Compound; Symmetry; Case; Theory; Result; experimental value
Y3Si5ON9; Pbcm; -; DFT (r2SCAN); V/N 11.9 Å3/atom; volume 11.82 Å³/atom (150 K, diffraction)
tetragonal MgAg2SiS4; I-4; -; hybrid DFT (HSE06); formation enthalpy -0.78 eV atom⁻¹; -
orthorhombic Au11Sr3; Immm; -; DFT (r2SCAN); formation enthalpy -0.56 eV atom⁻¹; -
tetragonal Ga3ZnCa; I-4m2; -; r2SCAN+rVV10; "theoretical density 5.56 g/cc; decomposition energy (negative if stable) -17 meV per atom; atomisation energy per atom 3.04 eV atom⁻¹; DOS(EF) 0.19 per eV per atom"; -
Heusler MnFe2Si(110) surface; -; -; DFT (r2SCAN); "O adsorption energy (r2SCAN) -1.56 eV; N adsorption energy (r2SCAN) -1.63 eV; E_ads(N) − E_ads(O) (r2SCAN) -0.066 eV"; -
cubic Pt7Ru; Fm-3m; -; DFT (LDA); bulk elastic modulus 314 GPa; -
orthorhombic Mn2Ca3O7; Cmc2_1; -; DFT (r2SCAN); "degree of elongation of the equilibrium particle shape 1.06; largest {hkl} Wulff area fraction 40 %"; -
orthorhombic InNiO3(121) surface; Pnma; -; DFT (r2SCAN); surface energy σ 1.25 J m-2; -
tetragonal YB2C2; P4/mbm; -; DFT (PBEsol); "modulus of rigidity (G) 132 GPa; Young's modulus (Y) 321 GPa"; shear modulus 87 GPa (polycrystal), Young's modulus 207 GPa (polycrystal)
AgPtAsS2; Cmc21; -; hybrid DFT (HSE06); "calculated smallest direct gap 1.14 eV; calculated band gap including spin-orbit coupling 0.69 eV"; -
Fe2O(BO3); P21/c; -; r2SCAN+U; formation enthalpy -1.99 eV atom⁻¹; -
orthorhombic Hg2MoO6Se; Pbcm; -; DFT (r2SCAN); V/N 15.8 Å3/atom; -
ramsdellite TiO2(101) surface; Pnma; -; r2SCAN+U; surface energy σ 0.68 J m-2; TiO2 (rutile, P42/mnm): mean surface energy 2.2 J/m² (anhydrous surface)
PtSi7O16; C2; -; DFT (r2SCAN); V/N 15.1 Å3/atom; -
A15 V3Ir; Pm-3n; (310) surface; r2SCAN+rVV10; surface energy σ 3.60 J m-2; -
Sc2MoO6; P321; -; r2SCAN+rVV10, without spin-orbit coupling, averaged at 300 K, over all directions; avg. mh* 5.22 m0; -